First-principles data

ordered Ba0.5Ca0.5Pd2P2 (I4/mmm, no. 139) / PET-OMAD-S (machine-learned potential) (remark: without LO-TO splitting) / top zone-centre optical mode 354 1/cm
SnBi2PbO6 (P4/mmm, no. 123) / SevenNet-0 (machine-learned potential) (remark: without LO-TO splitting) / top zone-centre optical mode 505 1/cm
ordered Ga0.25Al0.75 (Cmmm, no. 65) / DFT (PBEsol) (remark: without LO-TO splitting) / top zone-centre optical mode 334 1/cm
ordered PbS0.4Se0.2Te0.4 (I4mm, no. 107) / MACE-MPA-0 (machine-learned potential) (remark: without LO-TO splitting) / top zone-centre optical mode 238 1/cm
ThGa2 (P6/mmm), +1.5% biaxial strain in the (0001) plane, other dimensions held / PET-OMat-S (machine-learned potential) (remark: without LO-TO splitting) / top zone-centre optical mode 237 1/cm
ordered Cd0.5Zn0.5O (P3m1, no. 156), -2.25% equibiaxial strain in (0001), other strain components zero / DFT-LDA (remark: without LO-TO splitting) / top zone-centre optical mode 604 1/cm
ordered W0.5Mo0.5SeTe (P3m1, no. 156), under biaxial strain of +0.75% in the (0001) plane / PBE+D3(BJ) (remark: without LO-TO splitting) / top zone-centre optical mode 318 1/cm
rutile HfO2 / DFT (PBEsol) (remark: doubtful; without LO-TO splitting) / top zone-centre optical mode 799 1/cm; vs expt.: HfO2 (P21/c): highest zone-centre phonon 773 cm⁻¹ (Raman scattering)